## silver telluride (Ag2Te) in Fd-3m
r2SCAN+rVV10 results
G-modulus: 4 GPa
Young's modulus E: 12 GPa

## Al14In16ZnSiP32 in P1, (01-1) facet
r2SCAN+rVV10 results
surface energy γ: 1.0 J/m2

## SnRu4Hf2Si in P4/mmm
r2SCAN results
G-modulus: 124 GPa
Young's modulus E: 314 GPa

## Cs3YI6 in P21/c
r2SCAN+U, at the ground state's structure results
estimated energy of the trivalent cerium 5d state below the bottom of the conduction band: 1.00 eV

## titanium diantimonide (TiSb2) in I4/mcm
r2SCAN results
volume: 22 Å³ per atom
measured: volume = 21.51 Å³/atom (293 K, diffraction)

## WFeN2 in P6_3/mmc
r2SCAN results
formation energy from the elements: -0.4 eV per atom

## tantalum borate (TaBO4) in I4_1/a
r2SCAN results
G-modulus: 159 GPa
Young's modulus E: 410 GPa

## boron oxide (B2O3) in P6_3/mcm
r2SCAN results
formation energy from the elements: -2.5 eV per atom
measured: B2O3 (phase not stated): formation enthalpy = -1272.8 kJ/mol (298 K, crystalline)

## hafnium(IV) nitride (Hf3N4) in I4/mmm
r2SCAN results
formation energy from the elements: -1.7 eV per atom

## Li4Zn3S5 in I-4m2, P on S's site
the study of a defect (r2SCAN, along one configuration coordinate) results
Huang-Rhys factor of the defect: 10.0

## Ca3Al2P4 in C2/c
HSE06 results
calculated lowest direct bandgap: 1.92 eV

## Na3Ge3TaSi2O14 in P321
DD-r2SCANH with spin-orbit coupling results
calculated bandgap: 6.6 eV

## V2ScO4 in R3m
r2SCAN results
remark: the magnetic order is undecided
highest magnetic moment on any atom: 1.98 μ_B
net magnetization: 0.15 T

## Ti4Zn3CaO12 in Im-3
r2SCAN results
magnetic moment per atom: 0.0 μB per atom

## Ru8Tl8O27 in P-4m2
r2SCAN results
magnetic moment per atom: 0.0 μB per atom

## In2Hf2C in R-3m, (0001) facet
r2SCAN results
surface energy γ: 0.8 J/m2